DFT results

Formula, Symmetry, System, Method, Remark, Result, observed
PbS, P21/m, at 6 GPa, DFT-PBEsol, without LO-TO splitting, top zone-centre optical mode 273 cm-1, "PbS (Fm-3m) at ambient pressure: highest zone-centre phonon = 65.04 cm⁻¹ (300 K, zone-centre TO phonon)"
HfSi2GeO8, Cmm2, -, DFT-PBEsol, without LO-TO splitting, top zone-centre optical mode 887 cm-1, -
BN, F-43m, -1% uniaxial strain along [111], PET-OMat-S+D3(BJ) (machine-learned potential), -, "κl,avg (300 K) 841.2 W/m-K; κph(300 K) perpendicular to the c axis 824.0 W/m-K; κL,c(300 K) 875.6 W/m-K; directionally averaged lattice thermal conductivity at 300 K without isotope scattering 1712 W/m-K", "unstrained BN (cubic, F-43m): thermal conductivity = 748 W/(m K) (300 K), thermal conductivity = 6 W/(cm K) (polycrystal), thermal conductivity = 740 W/(m K) (296 K)"
BaCa₂IrLa, "P4/mmm, No. 123", -, DFT-r2SCAN, -, product of resistivity and electron mean free path along the c direction 24.78 10⁻¹⁶ Ω m², -
Ge₂HfO₈Zr, "Cmmm, No. 65", -, PET-MAD-S 1.6 (machine-learned potential), without LO-TO splitting, top zone-centre optical mode 820 cm-1, -
BaO₂Sr, "Pmma, No. 51", -, DD-PBE0, -, calculated band gap Eg 4.4 eV, -
Cu₄PdSn, "F4̄3m, No. 216", -, DFT-r2SCAN, without LO-TO splitting, top zone-centre optical mode 333 cm-1, -
Cd2GeSiAs2P2, C2, -, TASK, -, directionally averaged hole effective mass (harmonic mean) 0.251 m_e, -